DFT-LDA gives MgAl2B6 in No. 166 a calculated band gap E_g of 0.00 eV.
r2SCAN-L gives YSc2Ni3 in No. 123 a calculated band gap E_g of 0.00 eV.
r2SCAN+D3(BJ) predicts that Sn3VS7Te in No. 156 (same cell size and shape as Sn3ZrS7Te) has a calculated band gap E_g of 0.00 eV.
r2SCAN meta-GGA predicts that Ta2Nb2AsN3 in No. 25 (-0.8% biaxial strain parallel to (001)) (remark: doubtful: the gap is so narrow that the bands may be crossed or inverted) has a calculated band gap E_g of 0.13 eV.
HSE06 hybrid DFT predicts that Cu5SnSi in P4/mmm has a calculated band gap E_g of 0.00 eV.
HSE06 hybrid DFT predicts that Ba2Mg3Si in No. 166 has a calculated band gap E_g of 0.00 eV.
HSE06 hybrid DFT gives LaIrZn in No. 187 (+2.4% axial strain along [1-100] at fixed cross-section) a calculated band gap E_g of 0.00 eV.
HSE06 hybrid DFT predicts that Cu2ZnI4 in No. 121 (under uniaxial strain of +2% in the [100] direction) has a calculated band gap E_g of 3.09 eV. In experiments on Cu2ZnI4 (I-42m), the band gap is 3.1 eV (film, optical absorption).
r2SCAN meta-GGA predicts that Cd4S3Se in No. 8 has a calculated band gap E_g of 1.41 eV.
HSE06 hybrid DFT gives Zr5Pt3 in No. 115 a calculated band gap E_g of 0.00 eV. In experiments on Zr5Pt3 (P63/mcm), the band gap is 0 eV (a metal, no gap).
HSEsol+SOC predicts that Si2CGe in No. 156 (+0.8% biaxial strain parallel to (0001)) has a calculated band gap E_g of 0.00 eV.
BEEF-vdW predicts that Rb2HgZnF6 in Fm-3m has a calculated band gap E_g of 1.88 eV.
HSE06+D3 predicts that RhClIBr in No. 5 has a calculated band gap E_g of 2.37 eV.
WC gives BaCa2Sb2 in No. 164 a calculated band gap E_g of 1.08 eV.
DD-r2SCANH gives GaAlN2 in R3m (at 6 GPa) a calculated band gap E_g of 4.87 eV.
HSE06 hybrid DFT predicts that In2Al5Sb7 in I-4m2 has a calculated band gap E_g of 1.56 eV.
LAK predicts that SiSn in No. 186 has a calculated band gap E_g of 1.05 eV.
HSE06 hybrid DFT gives Mg3Hg2Te5 in R3m (at 2 GPa) a calculated band gap E_g of 1.33 eV.
optB88-vdW predicts that ZrPtS3Se in No. 8 has a calculated band gap E_g of 0.22 eV.
HSE06 hybrid DFT gives SrGa4O7 in No. 15 (under uniaxial strain of -0.8% in the [001] direction) a calculated band gap E_g of 4.32 eV.
HISS gives monoclinic Cu2SnS3 (P = 6 GPa) a calculated band gap E_g of 1.54 eV.
HSE06 hybrid DFT gives Cd3Hg2Se5 in No. 119 (under uniaxial strain of -2% in the [100] direction) a calculated band gap E_g of 0.65 eV.
PBEsol+SOC predicts that CaPtSiGe2 in I4mm (-1.2% biaxial strain in the (110) plane) has a calculated band gap E_g of 0.00 eV.
HSE06 hybrid DFT predicts that PdV2O6 in No. 12 has a calculated band gap E_g of 2.70 eV.
DFT (PBEsol) gives Ga4PN2Sb in No. 160 (remark: doubtful: the cells may differ in a second way, such as a distortion that only some of them made, so their differences needn't come from the stated change) a calculated band gap E_g of 0.00 eV.
DFT-LDA gives RuCuGaAl in F-43m a calculated band gap E_g of 0.00 eV.
HSE06 hybrid DFT gives Cr6AlGaN2 in No. 225 a calculated band gap E_g of 0.00 eV.
DSH predicts that GePtO4 in I41md has a calculated band gap E_g of 3.64 eV.
r2SCAN meta-GGA predicts that CdSe in P3121 has a calculated band gap E_g of 0.63 eV. When CdSe (hexagonal, P63mc) is measured, the band gap is 1.75 eV (293 K).
B3LYP+SOC predicts that Ga2TaNbO8 in No. 8 has a calculated band gap E_g of 5.57 eV.
HSE06 hybrid DFT predicts that In2O3 in Pbcn has a calculated band gap E_g of 2.49 eV. As measured, In2O3 (Ia-3) has a band gap of 2.6 eV (298 K, indirect).
r2SCAN+D3(BJ) gives GaSe in No. 8 a calculated band gap E_g of 1.45 eV. Experiment gives GaSe (ε) a band gap of 2.0 eV (298 K, direct).